crystal & space group & system & method & remark & result & measured \\
\hline
In5P2AsSb2 & P1 & - & r²SCAN & - & calculated highest occupied to lowest unoccupied eigenvalue gap 0.121 eV & - \\
Pb2SnSe2Te & I4/mmm & (110) surface, 9.2 Å film & GGA-PBE & - & E_vac − E_CBM 3.68 eV & - \\
InSc2N3 & P-3m1 & substitutional C on the N site (C_{N}) (next to 3 In and 3 Sc), 1 in 12 & optB88-vdW & - & calculated width of the largest electronic gap close to E_F 0.853 eV; calculated highest occupied to lowest unoccupied eigenvalue gap 0.000 eV & - \\
D022 titanium trialuminide (100) surface & - & 5.7 Å film & r²SCAN & - & electronic density of states near the Fermi level (within about 0.2 eV) 0.757 states/eV per atom & - \\
GaInN2 (110) surface & I-42d & 3.4 Å film & GGA-PBE & - & E_vac − E_CBM 4.12 eV & - \\
SnKAs (10-10) surface & P6_3mc & 3.6 Å film & GGA-PBEsol & - & ionization potential (IP) 4.32 eV & - \\
PdCoSi2 (001) surface & P2_1 & 9.2 Å film & PET-OMat-S (machine-learned potential) & - & surface energy per unit area 1.10 J/m^2 & - \\
SnTaSe4 & P2/m & substitutional Ga on the Sn site (Ga_{Sn}), 1 in 4 & PBE+D3(BJ) & - & electronic density of states near the Fermi level (within about 0.4 eV) 0.326 states/eV per atom & - \\
NiAs-type chromium antimonide (11-20) surface & P6_3/mmc & 8.0 Å film & GGA-PBE & - & magnetization M 1.50 Bohr magnetons per atom & - \\
InTl (11-20) surface & R-3m & 7.0 Å film & GGA-PBE & - & electronic density of states near the Fermi level (within about 0.2 eV) 0.510 states/eV per atom & - \\
AlB2-type titanium diboride & P6/mmm & - & GGA-PBEsol & - & electronic density of states near the Fermi level (within about 0.2 eV) 0.125 states/eV per atom & - \\
SnSi3 & R-3m & neutral Sn self-interstitial (Sn_{i}), 32-atom cell, Sn-rich & AM05 & doubtful: it includes the strain energy of another functional's geometry & ΔE_f 2.64 eV & - \\
In6P3As2Sb & P-4m2 & neutral Sb on the As site (Sb_{As}), 24-atom cell, from the pure elements & DFT-LDA & doubtful: it includes the strain energy of another functional's geometry & ΔE_f 0.32 eV & - \\
rutile GeO2 & P42/mnm & (100) surface, 20.1 Å film & DFT-LDA & - & surface energy per unit area 1.34 J/m^2 & - \\
Al & - & (10-10) film, about 7 Å thick, with Ag for the outermost Al & RPBE & - & work function Φ 3.97 eV & - \\
InAl2As2P & P3m1 & neutral P-on-As antisite (next to 3 Al and 1 In), 54-atom cell, from the pure elements & DFT-LDA & doubtful: it includes the strain energy of another functional's geometry & ΔE_f -0.07 eV & - \\
NiRu (10-10) surface & R-3m & 6.0 Å film & GGA-PBE & - & work function Φ 4.78 eV & - \\
CuBiOTe & P4/nmm & (100) surface, 8.0 Å film & r²SCAN & - & ionization potential (IP) 3.86 eV & - \\
TiHf4S2Se8 & P3m1 & neutral S on the Hf site (S_{Hf}) (site 1 of 4), 45-atom cell, from the pure elements & r²SCAN+D3(BJ) & - & ΔE_f 6.09 eV & - \\
Al3PAs2 & I-4m2 & - & RPBE & - & direction-averaged hole mass m_h (harmonic mean) 0.280 m_0 & - \\
Co2FeAl & Fm-3m & Cr substituting for Fe, 1 in 8 & GGA-PBEsol & - & substitutional energy 0.56 eV & - \\
manganese dioxide & - & slab cut parallel to the (100) plane, about 9 Å thick & DFT-LDA & not the ground state & unit-cell parameter a 2.808 Å; lattice constant b 4.490 Å; average nearest-neighbour interatomic distance 1.812 Å; thickness t measured between outermost atomic centres 8.383 Å & - \\
Zr2S3Te & P3m1 & neutral S-site vacancy (V_{S}) (site 1 of 3), 24-atom cell, from the pure elements & PET-OMAD-S (machine-learned potential) & doubtful: it includes the strain energy of another functional's geometry & ΔE_f 3.75 eV & - \\
rhombohedral aluminum carbide & - & - & optB88-vdW & - & calculated width of the largest electronic gap close to E_F 1.474 eV; calculated highest occupied to lowest unoccupied eigenvalue gap 1.474 eV & band gap 2.3 eV (single crystal, optical absorption) \\
orthorhombic lithium magnesium nitride & - & - & GGA-PBEsol & - & unit-cell parameter a 7.151 Å; lattice constant b 3.480 Å; cell parameter along the c axis 4.989 Å; ρ 2.421 g/cm³; average nearest-neighbour interatomic distance 2.102 Å; separation of the closest pair of atoms 2.094 Å & a = 7.159, b = 3.507, c = 5.014 Å (powder, on the paper's own axes); LiMgN (antifluorite type): density 2.41 g/cm³ \\
manganese selenide & P-3m1 & neutral interstitial O (O_{i}), 36-atom cell & GGA-PBEsol & - & maximum host-atom displacement Δr_max 0.760 Å & - \\
Al5P4As & R3m & (11-20) surface, 3.9 Å film & DFT-LDA & doubtful: it includes the strain energy of another functional's geometry & surface energy per unit area 0.87 J/m^2 & - \\
SnSiO4 (100) surface & P-42_1m & 4.5 Å film & GGA-PBEsol & - & ionization potential (IP) 7.98 eV & - \\
Co5Ge2Si3 (101) surface & P4/mmm & 10.8 Å film & r²SCAN & doubtful & work function Φ 4.93 eV & - \\
3R-molybdenum disulfide & R3m & nanosheet, 3 layers & r²SCAN+D3(BJ) & - & direction-averaged hole mass m_h (harmonic mean) 0.816 m_0 & - \\
Nb4TaN5 (001) surface & I4/m & 8.7 Å film & GGA-PBEsol & - & average nearest-neighbour interatomic distance 2.135 Å; vertical distance between the film's topmost and bottommost nuclei 6.931 Å; separation of the closest pair of atoms 2.039 Å & - \\
Ga3AsSb2 (100) surface & Imm2 & 8.4 Å film & WC & - & E_vac − E_CBM 3.83 eV & - \\